First-principles data

Crystal	Space group	System	expt.	Functional	Remark	Result
ScMoN2	Pnma	-	-	DFT-r2SCAN	-	ρ_calc 6.58 g/cm^3; cohesive energy (E_coh) 6.17 eV/atom; density of states at the Fermi level 0.061 per eV per atom
CaGa2S4	P21/c	(120) surface	-	DFT-r2SCAN	-	ionization potential (IP) 5.75 eV
YIr2Si2	I4/mmm	-	YIr2Si2 (P4/nmm): volume = 16.12 Å³/atom (293 K, diffraction)	DFT-PBEsol	-	average volume per atom 16.1 Å³ per atom
F5HfRb	Cmce, No. 64	-	-	DFT-r2SCAN	-	hole polaron level depth (ε_pol − E_VBM) 5.46 eV; hole self-trapping energy 2.223 eV
O13Si4V4	P-1, No. 2	-	-	r²SCAN+U	the crystal is unstable	energy required to liberate one O2 molecule 4.49 eV per molecule
Ge2O6Zr	Pbcn, No. 60	-	-	DFT-r2SCAN	-	Wulff-averaged surface energy 1.32 J/m2; fraction of the Wulff shape covered by the predominant {hkl} family 63 %; flatness of the minimum-surface-energy crystal shape 1.05; Wulff shape elongation 1.02; sphericity of the equilibrium crystal shape 0.93; E_form (5 nm NP) -2.333 eV/atom
F5Nb2O	I4/mmm, No. 139	-	-	DFT-r2SCAN	the magnetic order is undecided	magnetization M 0.00 μ_B/atom
In7LiSe16Te4	I-4, No. 82	-	-	r²SCAN+rVV10	-	ρ_calc 5.50 g/cm^3; decomposition energy (negative if stable) 57 meV atom⁻¹; cohesive energy (E_coh) 3.08 eV/atom; density of states at the Fermi level 0.26 per eV per atom